DFT (PBEsol) run on PdCoCu4 (space group Pmmm) finished: V/N = 12 Å³ per atom
rigid-ion Morse (force field) run on orthorhombic Ba1 O6 Sr1 Zr2 (space group Imm2, No. 44) finished: V/N = 15 Å³ per atom
MACE-MPA-0 (machine-learned potential) run on monoclinic Ge2 Hf1 Ni2 Si2 Zr3 (space group Cm, No. 8), (010) biaxial strain, ε = -3% finished: V/N = 16 Å³ per atom
PET-MAD-S 1.6 (machine-learned potential) run on ScAlN2 (space group Pca21) finished: V/N = 12 Å³ per atom
DFT (PBEsol) run on rhombohedral Ge5 S1 Te4 (space group R-3m, No. 166) finished: V/N = 24 Å³ per atom
PBEsol+U+D4 run on rhombohedral Ca2 O6 Sr1 U1 (space group R-3, No. 148) finished: V/N = 15 Å³ per atom
DFT (r2SCAN) run on C11b NbSi2 finished: V/N = 15 Å³ per atom; vs experiment: NbSi2 (P6222): volume = 14.60 Å³/atom (diffraction)
hybrid DFT (HSE06) run on orthorhombic Bi1 La2 Te1 (space group Cmme, No. 67), (001) biaxial strain, ε = -0.75% finished: V/N = 35 Å³ per atom
PET-OMat-S (machine-learned potential) run on tetragonal Mn1 Pt9 Sc2 (space group I4/mmm, No. 139) (remark: not the ground state) finished: V/N = 16 Å³ per atom
DFT (PBEsol) run on tetragonal Co1 Fe1 Hf2 (space group P4/mmm, No. 123) finished: V/N = 15 Å³ per atom
DFT (r2SCAN) run on Mg2Cd2HgTe5 (space group Cm), -1% biaxial strain in the (001) plane finished: V/N = 34 Å³ per atom
PET-OMat-S (machine-learned potential) run on monoclinic Au8 Fe2 Nb1 (space group C2/m, No. 12) finished: V/N = 17 Å³ per atom
DFT (r2SCAN) run on rhombohedral S1 Sn5 Te4 (space group R-3m, No. 166), (10-10) biaxial strain, ε = -1% finished: V/N = 30 Å³ per atom
DFT (PBEsol) run on Hf3ZrIn2C2 (space group P-3m1) finished: V/N = 17 Å³ per atom
DFT (r2SCAN) run on In6GaAlN8 (space group P3m1), +1.2% biaxial strain in the (0001) plane finished: V/N = 15 Å³ per atom
hybrid DFT (HSE06) run on trigonal As1 Ba1 Bi1 O6 (space group P312, No. 149) finished: V/N = 15 Å³ per atom
DFT (r2SCAN) run on rhombohedral Mg2 Pt3 Si1 (space group R-3m, No. 166) finished: V/N = 16 Å³ per atom
MS1 run on rhombohedral Al2 As1 Ga3 P4 (space group R3m, No. 160), (0001) biaxial strain, ε = +1.5% finished: V/N = 22 Å³ per atom
DFT (PBEsol) run on AgInGeS4 (space group I-4) finished: V/N = 24 Å³ per atom
hybrid DFT (HSE06) run on trigonal Bi1 I6 K1 Mg1 (space group P312, No. 149), pressurized to 3 GPa finished: V/N = 38 Å³ per atom
AM05 run on trigonal Pb2 Si3 Sn3 (space group P3m1, No. 156) finished: V/N = 30 Å³ per atom
DFT (PBEsol) run on KNiCl3 (space group Pm-3m) (remark: not the ground state; doubtful) finished: V/N = 20 Å³ per atom; vs experiment: KNiCl3 (P63cm): volume = 23.80 Å³/atom (diffraction)
rev-vdW-DF2 run on trigonal Nb2 Re1 S3 Se3 (space group P3m1, No. 156) finished: V/N = 20 Å³ per atom
hybrid DFT (HSE06) run on cubic O8 Pb6 Si1 (space group F-43m, No. 216) finished: V/N = 20 Å³ per atom